Experimentally, WMoS2Se2 (alloy, P63/mmc) has an optical gap of 1.74 eV (nanostructure, UV-Vis absorbance). When WMoS2Se2 (P3m1) is calculated with DFT (PBEsol), the theoretical smallest direct gap is 1.475 eV.
When zinc-blende SnGe (-1% equibiaxial strain in (110)) is calculated with GFN1-xTB (tight binding), the volume is 28.0 Å³/atom.
We ran rSCAN on In2TeS (Fmmm) (+1% equibiaxial strain in (001)) and found that its theoretical smallest direct gap is 0.182 eV.
Measurements on AgI (P6mm) find a volume of 34.45 Å³/atom (diffraction). When rock-salt silver monoiodide is calculated with PW91, the volume is 29.0 Å³/atom.